DFT results

Cu3 S4 Sb1 in Pmn2_1, #31, Ge incorporated on the Cu sublattice (Ge_Cu) (site 2 of 2), sublattice concentration 1/12 by DFT-HSE06 → DOS near EF (about ±0.4 eV) 0.219 states/eV per atom
hafnium trisulfide in P2_1/m, #11, La incorporated on the Hf sublattice (La_Hf), sublattice concentration 1/8 by PET-OMat-S+D3(BJ) (machine-learned potential) → substitution energy 0.1 eV
Zr6MoRh in I4/mmm, (100) surface, 11.6 Å film by DFT-PBEsol → surface energy σ 1.8 J m⁻²
Au2 Ba1 Y1 in P4/mmm, #123, Ag incorporated on the Au sublattice (Ag_Au), sublattice concentration 1/16 by MS1 → DOS near EF (about ±0.4 eV) 0.733 states/eV per atom
α-iron, (1 1 0) surface plane, t_film = 11.8 Å by DFT (LDA) → surface energy σ 3.2 J m⁻²; vs observed: Fe (δ, Im-3m): mean surface energy 2.22 J/m² (high temperature, printed temperature unit doubtful)
aluminum monotelluride in C2/m, #12, atomically thin sheet, 1 monolayer by rev-vdW-DF2 → cleavage energy 0.3 J m⁻²
K4 Ni1 Pd1 Te4 in C2/m, #12 by DFT (LDA) → calculated bandgap 0.3 eV
O3 Sb1 Sc1 in R3m, #160 by DFT-PBEsol → electron band mass 0.59 m_e
ordered Cs0.75Rb0.25AuO in Imm2, #44 by DFT-PBEsol → modulus of rigidity (Hill average) 10.36 GPa, Young's modulus (Voigt–Reuss–Hill average) 27.51 GPa, largest normal-mode wavenumber at the simulation cell's Brillouin-zone center 544.3 cm⁻¹, mixing energy relative to RbAuO and CsAuO in the I4/mmm structure 3.690 meV/atom, Poisson's ratio νH in the Hill approximation 0.328, longitudinal sound velocity vl (polycrystalline) 2.364 km s⁻¹
Ca5ZnPb3 in P63/mcm, (10-10) surface, 8.1 Å film by DFT-PBEsol → vacuum work function 4.0 eV
Cd5 S4 Se3 Zn2 in R3m, #160, neutral Se monovacancy (V_Se) (site 3 of 3), 42-atom supercell by DFT-HSE06 → calculated largest energy gap near the Fermi level 1.677 eV, calculated energy gap between occupied and unoccupied states 1.677 eV
Co6 Nb2 Ta5 in R-3m, #166, (10-11) surface plane, t_film = 8.4 Å by HSE03 → vacuum work function 4.2 eV
C2 Mo3 N2 Ti5 in C2, #5, neutral Mo monovacancy (V_Mo) (next to 1 C and 2 N), 36-atom supercell by DFT-PBEsol → DOS near EF (about ±0.4 eV) 0.621 states/eV per atom
RhPt3In in Cmcm, (001) surface, 7.9 Å film by HSE12 → vacuum work function 5.0 eV
Mg8Ag2In in Imm2, (010) surface, 7.1 Å film by DFT (LDA) → vacuum work function 3.2 eV
Y3AgIn3Ge2 in P31m by OFR2 → DOS near EF (about ±0.4 eV) 0.457 states/eV per atom
Al16 Ni7 Ti6 in Fm-3m, #225, Zn incorporated on the Al sublattice (Zn_Al) (12-fold site), sublattice concentration 1/16 by DFT-PBEsol → DOS near EF (about ±0.4 eV) 0.431 states/eV per atom
TiAl3-type Pd3In in I4/mmm, #139, Cu incorporated on the Pd sublattice (Cu_Pd) (site 1 of 2), sublattice concentration 1/24 by r2SCAN+rVV10 → substitution energy 0.1 eV
Au2 In3 Ir1 Y3 in P-62m, #189, (10-10) surface plane, t_film = 13.2 Å by DFT-PBEsol → DOS near EF (about ±0.2 eV) 0.808 states/eV per atom
Bi1 Ca1 Hf1 O6 Sr1 in Cm, #8 by DFT-r2SCAN → formation energy per atom -2.8 eV per atom
Ag3 Cu4 in P1, #1, neutral Ag monovacancy (V_Ag) (next to 5 Ag and 7 Cu), 35-atom supercell by DFT-HSE06 → DOS near EF (about ±0.4 eV) 0.234 states/eV per atom
ordered In0.25Ga0.75Se, atomically thin sheet by DFT-r2SCAN (remark: doubtful) → IP 6.1 eV
Sc5 Si6 in P2/m, #10, Zr incorporated on the Sc sublattice (Zr_Sc) (site 2 of 3), sublattice concentration 1/20 by DFT-PBEsol → DOS near EF (about ±0.4 eV) 0.437 states/eV per atom
Ga1 Mg1 N4 P1 Zn1 in Pc, #7 by r2SCAN+D3(BJ)-ATM → average high-frequency dielectric constant 4.689, long-wavelength index of refraction (isotropic average) 2.165
KTaO3 in Pm-3m by SevenNet-l3i5 (machine-learned potential) → atomic volume 13 Å³ per atom; vs observed: volume 12.69 Å³/atom (298 K, diffraction)
Ni2 P2 Sc1 in P-3m1, #164, neutral P self-interstitial (P_i), 30-atom supercell, elemental reference states by DFT-r2SCAN → E_form 1.7 eV
α-cristobalite silica in P4_12_12, #92, (0 0 1) surface plane, t_film = 8.8 Å by BKS (force field) → surface energy σ 3.1 J m⁻²; vs observed: SiO2 (phase not stated): mean surface energy 0.287 J/m²
Ge1 Pd1 Se4 in P2/m, #10, atomically thin sheet, 2-layer stack by rVV10 → mean NN distance 2.560 Å, thickness d from the bottommost to the topmost atom 8.921 Å, average interlayer spacing 5.944 Å
Pd1 Sn4 in P4/nbm, #125, (1 0 1) surface plane, t_film = 8.5 Å by DFT (LDA) (remark: doubtful: it includes the strain energy of another functional's geometry) → surface energy σ 0.7 J m⁻²
Ag1 Pd2 Sn1 in Fm-3m, #225, Ni incorporated on the Pd sublattice (Ni_Pd), 6.25% Ni-doped by DFT-r2SCAN → lattice parameter a 6.424 Å, average distance from the impurity site to the 8 nearest atoms 2.713 Å, atomic volume change ΔΩ/Ω0 -0.817 %
Pd5 Se1 in C2/m, #12, (0 1 0) surface plane, t_film = 4.3 Å by SevenNet-0 (machine-learned potential) → surface energy σ 0.8 J m⁻²
Cd2 Mg2 S7 Zn3 in P1, #1, neutral Zn-on-Cd antisite (Zn_Cd) (site 2 of 2), 28-atom supercell by DFT-HSE06 → calculated largest energy gap near the Fermi level 3.157 eV, calculated energy gap between occupied and unoccupied states 3.157 eV